Computed values

crystal, space group, case, functional, remark, result, expt.
HfGeTe4, No. 36, +0.75% (010) biaxial strain, HSE06@PBE, -, calculated E_g 0.56 eV, "unstrained HfGeTe4 (Cmc21): optical gap = 0.6 eV (assuming an indirect gap, at room temperature, from a Tauc plot of absorption)"
SrZrCo4Ge4, No. 12, -, SevenNet-l3i5 (machine-learned potential), -, Voigt–Reuss–Hill shear modulus 43.24 GPa; Young's modulus (Voigt–Reuss–Hill average) 116.0 GPa, -
Al3NP2, No. 119, -, GGA-PBEsol, doubtful, harmonic average of the effective mass of holes over crystal directions 0.360 mₑ, -
L12 Fe3Pt, No. 221, -, GGA-PBEsol, -, V/N 12.4 Å3/atom, volume = 14.49 Å³/atom (diffraction)
NaLiS2, P63/mmc, -3% biaxial strain in the (0001) plane, WC, -, V/N 18.6 Å3/atom, -
Ca2OF2, Cmmm, at 3 GPa, r²SCAN, -, V/N 13.7 Å3/atom, -
Li2NbBiO6, No. 146, +4.5% (0001) biaxial strain, HSE, -, calculated minimum direct band gap 2.634 eV, -
magnesium monoxide, No. 225, -, GGA-PBE, -, Poisson's ratio (Voigt–Reuss–Hill average) 0.195; v_L (polycrystal) 9.392 km/s; isotropic aggregate V_S 5.781 km/s; θ_D from elastic constants 894.5 K, "Poisson's ratio = 0.18 (295 K, Voigt-Reuss-Hill average of measured elastic constants), longitudinal speed of sound = 9.709 km/s (rock salt, 293 K, Hill average of single-crystal constants, resonance), transverse speed of sound = 6.05 km/s (rock salt, polycrystal), Debye temperature = 945 K (300 K, from elastic constants)"
CuGaSeTe, P4/mmm, -, PBE+D4, -, V/N 20.0 Å3/atom, -
B2 YZn, No. 221, +1% (111) biaxial strain, GGA-PBE, -, V/N 23.3 Å3/atom, unstrained YZn (Pm-3m): volume = 22.56 Å³/atom (diffraction)
PbCdSe2, No. 166, -, GGA-PBEsol, -, B_0 63 GPa, -
ZrNbTa2Si4, No. 47, under 9 GPa, WC, -, N(E) within ~0.2 eV of E_F 0.454 states/eV per atom, -
hafnium germanate, No. 109, same cell size and shape as HfSnO4, HSE, -, calculated minimum direct band gap 2.556 eV, -
ordered NiGe0.5Si0.5, No. 31, -1% [100] uniaxial strain, GGA-PBE, -, V/N 13.0 Å3/atom, -
face-centered cubic platinum, -, -, EAM (force field), -, B_0 281 GPa, bulk modulus = 278.3 GPa (fcc)
c-zirconium(IV) oxide, -, -, GGA-PBEsol, -, harmonic average of the effective mass of holes over crystal directions 0.701 mₑ, -
8H-zinc monosulfide, No. 186, -, GGA-PBE, -, a-axis lattice constant 3.848 Å; c 25.16 Å; calculated density 4.011 g/cc; mean nearest-neighbour distance 2.357 Å; minimum first-shell coordination distance d_min of S 2.357 Å; longest center-to-vertex distance in the S coordination polyhedron 2.361 Å, "a = 3.82, c = 24.96 Å (8H); ZnS (wurtzite 2H, P63mc): density = 4.09 g/cm³ (X-ray density)"
InAlO3, No. 161, -, SevenNet-0 (machine-learned potential), -, Voigt–Reuss–Hill shear modulus 81.34 GPa; Young's modulus (Voigt–Reuss–Hill average) 208.9 GPa; second-order elastic constant C11 325.4 GPa; second-order elastic constant C12 140.4 GPa; second-order elastic constant C13 86.78 GPa; second-order elastic constant C33 218.6 GPa, -
ordered Sc0.5In0.5N, No. 123, -, WC, -, electron effective mass 0.10 mₑ, -
HfMo3N4, No. 164, -4.5% (0001) biaxial strain, GGA-PBEsol, -, N(E) within ~0.2 eV of E_F 0.338 states/eV per atom; E(ε) − E(0) 92.91 meV atom⁻¹; avg. in-plane stress (+ = tension) -35.07 GPa, -
L10 AuCu, No. 123, +1% (001) biaxial strain, EAM (force field), -, lowest zone-center optical phonon frequency (negative if imaginary) 144.6 1/cm, -
wurtzite aluminium nitride, No. 186, -, rSCAN, -, formation energy from the elements -1.64 eV/atom, formation enthalpy = -318 kJ/mol (298.15 K)
SbNbCl8, No. 12, under 2 GPa, PBE+D3(BJ), -, V/N 24.2 Å3/atom, -
SnPtS4, No. 164, -, optB88-vdW, -, B_0 44 GPa, -